{"formula": "Y₅Si₃(0001) surface", "sg": "P6₃/mcm, #193", "case": "top layer Y₃Si₃, then 2 Y", "xc": "r²SCAN", "work function [eV]": 3.6, "measured": "Y5Si3 (P63/mcm): work function 3.5 eV"}
{"formula": "VW2Al", "sg": "Ama2", "case": "(100) surface, ending in VWAl over W", "xc": "r²SCAN", "work function [eV]": 4.6}
{"formula": "Dy₂Co₇B₃(101̄0) surface", "sg": "P6/mmm, #191", "case": "top layer CoB₃, then 8 Co", "xc": "r²SCAN", "work function [eV]": 5.1}
{"formula": "ScGe2", "sg": "Cmcm", "case": "(001) surface, ending in ScGe2 over ScGe2", "xc": "r²SCAN", "work function [eV]": 4.2}
{"formula": "trisilver tetroxide(111̄) surface", "sg": "P2₁/c, #14", "case": "top layer O (out of AgO), then Ag (out of AgO) and O", "xc": "r²SCAN", "work function [eV]": 6.2}
{"formula": "Sc₂Co₁₂P₇(112̄0) surface", "sg": "P6̄, #174", "case": "top layer CoP, then P", "xc": "r²SCAN", "work function [eV]": 4.6}
{"formula": "Zr₅Pt₃(0001) surface", "sg": "P6₃/mcm, #193", "case": "top layer Zr₃Pt₃, then 2 Zr", "xc": "r²SCAN", "work function [eV]": 4.2}
{"formula": "TaFeGe(100) surface", "sg": "Pnma, #62", "case": "top layer Ta, then Fe", "xc": "r²SCAN", "work function [eV]": 3.8}